Al₄HgMn₂Ni [Pmmm] by WC -> near-Fermi-level density of states (DOS, window half-width ≈ 0.2 eV) 0.490 states/eV per atom, spin polarization near the Fermi level -5.53 %, maximum spin magnetic moment on a single atom 2.454 μB
CaH₂ (calcium dihydride) [P4₂/mnm], at 16 GPa by PBE+D3(BJ) -> calculated bandgap 1.16 eV
O₆RuSr₂Ti [P4/mbm], (001) biaxial strain, ε = +1% by WC -> near-Fermi-level density of states (DOS, window half-width ≈ 0.4 eV) 0.304 states/eV per atom, spin polarization near the Fermi level -20.78 %, maximum spin magnetic moment on a single atom 1.061 μB
B₂NP [R3m], (0001) biaxial strain, ε = +1.5% by PBE -> energy relative to the unstrained structure 5.943 meV atom⁻¹, mean biaxial stress (tension positive) 7.151 GPa
wurtzite magnesium telluride [P6₃mc], (0001) biaxial strain, ε = -2.4% by PBEsol -> minimum optical phonon frequency ω_min at the Γ point (imaginary modes negative) 33.27 cm-1, relative permittivity ε_r (electronic contribution, averaged over directions) 5.609
ordered In₀.₂₅Al₀.₇₅As [P4̄m2] by PET-OMAD-S (machine-learned potential) -> average volume per atom 24.1 A^3/atom
LaSm [R3̄m], +1.5% [11̄00] uniaxial strain by PBE -> a 3.770 Å, c-axis length 18.42 Å, density 6.417 g/cm3, average nearest-neighbor distance 3.715 Å, minimum first-shell distance around Sm 3.715 Å, longest Sm bond length in the first coordination shell 3.770 Å
L12 Cu₃Pd [Pm3̄m] by PET-OMAD-S (machine-learned potential) -> average volume per atom 12.2 A^3/atom; vs measured: volume = 12.56 Å³/atom (diffraction)
YAlO₃ (yttrium monoaluminate) [R3̄c], +1.5% strain along the [0001] axis, no transverse cell relaxation by PBEsol -> energy relative to the unstrained structure 2.333 meV atom⁻¹, uniaxial stress (tension positive) 5.322 GPa
TiRu2IrO8 [P2/m], +0.8% uniaxial strain along [100] by vdW-DF2 -> near-Fermi-level density of states (DOS, window half-width ≈ 0.4 eV) 0.625 states/eV per atom, energy relative to the unstrained structure 0.219 meV atom⁻¹, uniaxial stress (tension positive) 0.724 GPa
NbOCl₃ (niobium oxide trichloride) [P4₂/mnm] by rev-vdW-DF2 -> average volume per atom 22.7 A^3/atom; vs measured: volume = 23.40 Å³/atom (diffraction)
Hg₂Te₃Zn [I4̄m2] by Stillinger-Weber (force field) -> average volume per atom 31.8 A^3/atom
Cu2InGaO4 [P-3m1] by PBEsol -> heat of formation -1.24 eV per atom
AlInN₄Sc₂ [P2/m], (010) biaxial strain, ε = -2% by PBE -> average volume per atom 10.9 A^3/atom
AgSn3 [Pm-3m], +1.5% shear strain between [001] and [110] by PBE (remark: doubtful) -> near-Fermi-level density of states (DOS, window half-width ≈ 0.2 eV) 0.387 states/eV per atom, energy relative to the unstrained structure 0.243 meV atom⁻¹
Ag2ZnO2 [P21/c], +1% biaxial strain in the (100) plane by PBE -> longest O bond length in the first coordination shell 2.257 Å, strain along the (100) plane normal -1.330 %
TiHf2NbO8 [Pmmm] by LDA (remark: doubtful: it includes the strain energy of another functional's geometry) -> heat of formation -3.45 eV per atom
CsCdF₃ (caesium cadmium fluoride) [Pm3̄m], in the unit cell of CsMgF₃ by r2SCAN -> minimum optical phonon frequency ω_min at the Γ point (imaginary modes negative) 56.03 cm-1, relative permittivity ε_r (electronic contribution, averaged over directions) 2.693, orientationally averaged refractive index in the long-wavelength limit 1.641, birefringence Δn (n_e − n_o) 0.000
Mg3Cu5 [C222], +2% uniaxial strain along [001] by PET-MAD-S 1.6 (machine-learned potential) -> energy relative to the unstrained structure 1.573 meV atom⁻¹, uniaxial stress (tension positive) 1.709 GPa
K2NiF4-type O₄Sr₂Zr, -2.4% strain along the [001] axis, no transverse cell relaxation by GLLB-SC (remark: doubtful) -> hole effective mass m_h* harmonically averaged over directions 1.706 mₑ
Li₂PbSn [P4/mmm], -3% [110] uniaxial strain by vdW-DF-cx (remark: doubtful: the k-mesh, or the interpolation on it, may be too coarse) -> near-Fermi-level density of states (DOS, window half-width ≈ 0.2 eV) 0.383 states/eV per atom, mean carrier speed at the Fermi energy 9.703 10⁵ m/s
Ba₂O₆SnZr [P4/mmm] by PBEsol -> minimum optical phonon frequency ω_min at the Γ point (imaginary modes negative) 82.32 cm-1, relative permittivity ε_r (electronic contribution, averaged over directions) 4.701, orientationally averaged refractive index in the long-wavelength limit 2.168, birefringence Δn (n_e − n_o) -0.006
Co₄NiSi₁₀ [C2/m] by MACE-MPA-0 (machine-learned potential) (remark: without LO-TO splitting) -> maximum zone-center phonon frequency (no LO-TO splitting) 362 cm-1
GaAlNP [P3m1] by PET-OMat-S (machine-learned potential) -> arithmetic mean of the Voigt and Reuss shear moduli 51.50 GPa, Hill Young's modulus E_H 131.8 GPa, stiffness matrix element C11 158.5 GPa, stiffness matrix element C12 55.71 GPa, stiffness matrix element C13 64.41 GPa, stiffness matrix element C33 227.6 GPa